{"formula": "ordered Ga0.5Al0.5N", "sg": "P3m1, #156", "xc": "HSEsol", "calculated largest energy gap near the Fermi level [eV]": 4.041, "calculated energy of the lowest unoccupied state relative to the highest occupied state [eV]": 4.041}
{"formula": "cadmium mercury sulfide (Cd5HgS6)", "sg": "Pm, #6", "case": "substitutional indium impurity at the cadmium site (In_{Cd}) (site 1 of 5), 1 of 10 replaced", "xc": "r²SCAN", "calculated largest energy gap near the Fermi level [eV]": 0.987, "calculated energy of the lowest unoccupied state relative to the highest occupied state [eV]": 0.000}
{"formula": "aluminum gallium oxide (AlGaO3)", "sg": "R32, #155", "measured": "AlGaO3 (alloy, R-3c): band gap = 6.45 eV (film, XPS energy-loss onset)", "xc": "HSE06@PBE", "calculated largest energy gap near the Fermi level [eV]": 5.849, "calculated energy of the lowest unoccupied state relative to the highest occupied state [eV]": 5.849}
{"formula": "rubidium palladium carbide (Rb2PdC2)", "sg": "P-3m1, #164", "case": "at a (0001) biaxial strain of -0.75%", "measured": "Rb2PdC2 (P-3m1): optical gap = 2.77 eV (at the absorption edge's inflection point, at an unstated temperature, by diffuse reflectance, on a powder)", "xc": "r²SCAN", "calculated largest energy gap near the Fermi level [eV]": 1.709, "calculated energy of the lowest unoccupied state relative to the highest occupied state [eV]": 1.709}